Calculated properties

* (100) tetragonal LaRhGe₃ surface in I4mm, slab thickness = 6.6 Å: WC DOS within ~0.2 eV of E_F 0.369 states/eV per atom
* Al3InP2O10 in P1: HSE06@PBE computed E_g 4.77 eV
* (001) cubic ordered InP₀.₅As₀.₅ surface in P2₁3, slab thickness = 11.1 Å: HSE E_vac − E_CBM 4.18 eV
* (010) orthorhombic TiTaNbC₃ surface in Imm2, slab thickness = 4.4 Å: r²SCAN DOS within ~0.2 eV of E_F 0.410 states/eV per atom
* monoclinic BiSb₃Se₃Te₃ in Pm, 2D form, N = 3 layers: r2SCAN+D3(BJ) (remark: doubtful) E_vac − E_CBM 4.23 eV
* (110) tetragonal molybdenum disilicide surface, slab thickness = 9.1 Å: DFT-LDA DOS within ~0.2 eV of E_F 0.454 states/eV per atom
* hexagonal WSSe in P-6m2, neutral missing tungsten atom (VW) (next to 6 S), relative to the pure elements, supercell of 24 atoms: DFT-LDA (remark: doubtful: it includes the strain energy of another functional's geometry) E_form 6.46 eV
* monoclinic Cd₂HfSnO₆ in Cm: revPBE mixing enthalpy with respect to C2/m CdSnO₃ and C2/m CdHfO₃ 6.649 meV atom⁻¹
* Pt2Si in I4/mmm, neutral Pt-on-Si antisite, 24-atom cell, Si-rich: GGA-PBE (remark: doubtful: it includes the strain energy of another functional's geometry) E_form 5.08 eV
* (0001) hexagonal MoSn₂ surface in P6₂22, slab thickness = 4.9 Å: GGA-PBE (remark: doubtful: it includes the strain energy of another functional's geometry) γ_surf 0.93 J/m^2
* (110) tetragonal YSc₄N₅ surface in I4/mmm, slab thickness = 9.1 Å: PW91 (remark: doubtful: it includes the strain energy of another functional's geometry) γ_surf 1.05 J/m^2
* B31 nickel monosilicide: vdW-DF-cx (remark: doubtful: it includes the strain energy of another functional's geometry) E_form -0.54 eV atom⁻¹; vs lab value: formation enthalpy -20.6 kcal/mol (298 K)
* orthorhombic palladium disulfide (PdS₂) in Pbca, neutral palladium-on-sulfur antisite (PdS), 24-site supercell: DFT-LDA (remark: doubtful: the average over energy may be far from the value at the Fermi level itself, and can even change the other way) DOS within ~0.4 eV of E_F 0.274 states/eV per atom
* antifluorite potassium hexachloroplatinate(IV): MACE-MPA-0 (machine-learned potential) E_form -1.34 eV atom⁻¹; vs lab value: formation enthalpy -1229.3 kJ/mol (298 K)
* α-cristobalite germania: HSE06@PBE computed E_g 5.35 eV; vs lab value: GeO2 (rutile, P42/mnm): band gap 4.6 eV (single crystal, spectroscopic ellipsometry)
* trigonal In₆P₃SbAs₂ in P31m: PET-OMAD-S+D3(BJ) (machine-learned potential) longitudinal sound speed in the polycrystalline material 4.152 km s⁻¹, v_t (polycrystal) 2.123 km s⁻¹, Debye characteristic temperature from elastic data 236.4 K
* (100) orthorhombic ordered Cs₀.₅Rb₀.₅O surface in Imm2, slab thickness = 10.5 Å: GGA-PBEsol E_vac − E_CBM 1.04 eV
* (11-20) CuPt-ordered In₀.₅Al₀.₅P surface in R3m, slab thickness = 6.0 Å: GGA-PBE (remark: doubtful: it includes the strain energy of another functional's geometry) γ_surf 0.75 J/m^2
* (001) B33 ZrNi surface in Cmcm, slab thickness = 8.0 Å: GGA-PBEsol γ_surf 2.12 J/m^2
* tetragonal RuPtNi₄Si₆ in I-42m: r²SCAN DOS within ~0.4 eV of E_F 0.464 states/eV per atom
* tetragonal zinc oxide (ZnO) in I4/mmm, neutral missing zinc atom (VZn), 32-atom supercell at -0.8% (001) epitaxial strain: r²SCAN total spin moment per cell 1.908 μB, maximum site-projected spin moment 0.128 μB
* (11-20) hexagonal RhCo surface in P-6m2, slab thickness = 9.3 Å: GGA-PBE DOS within ~0.2 eV of E_F 1.275 states/eV per atom, spin polarization near the Fermi level -41.69 %, maximum site-projected spin moment 2.071 μB
* trigonal TaSiC₂ in P3m1, vanadium-for-tantalum substitution, on 1 of 9 sublattice sites: GGA-PBE DOS within ~0.4 eV of E_F 0.414 states/eV per atom
* Ga4PAs3 in I-42m, neutral P vacancy, 32-atom cell: r²SCAN (remark: doubtful: the moment doesn't fit the electron count, so bands are partly filled on this k-mesh) total spin moment per cell 0.852 μB, maximum site-projected spin moment 0.074 μB
* Ti4C3N in R-3m, neutral Ti vacancy (next to 6 C), 32-atom cell, from the pure elements: r²SCAN (remark: doubtful: it includes the strain energy of another functional's geometry) E_form 8.72 eV
* HfRu, (110) surface slab, ≈11 Å thick, Hf → Ga substitution at the outermost Hf sites: revPBE DOS within ~0.2 eV of E_F 0.349 states/eV per atom
* (100) monoclinic GeSi₂N₄ surface in P2₁/m, slab thickness = 13.5 Å: DFT-LDA computed E_g 1.00 eV
* V2ON in P4/mmm: PET-MAD-S 1.6 (machine-learned potential) mixing enthalpy with respect to Fm-3m VO and Fm-3m VN 1.471 meV atom⁻¹
* (100) orthorhombic ScTaAl₂ surface in Pmn2₁, slab thickness = 5.7 Å: GGA-PBEsol γ_surf 1.64 J/m^2
* ZrTiSe2Te2, I substituting for Se (next to 2 Ti and 1 Zr) in a sheet, 25% I: GGA-PBE (remark: doubtful) WF 4.65 eV
* (10-10) wurtzite cadmium telluride surface in P6₃mc, slab thickness = 11.9 Å: GGA-PBEsol average nearest-neighbor distance 2.757 Å, film thickness (nucleus to nucleus) 9.778 Å, minimum interatomic distance 2.692 Å
* CdZn5Te6 in P1, S substituting for Te (site 2 of 6), 1 in 12: PBE0@PBE computed widest band gap in the vicinity of the Fermi level 2.338 eV, computed energy gap between occupied and unoccupied states 2.338 eV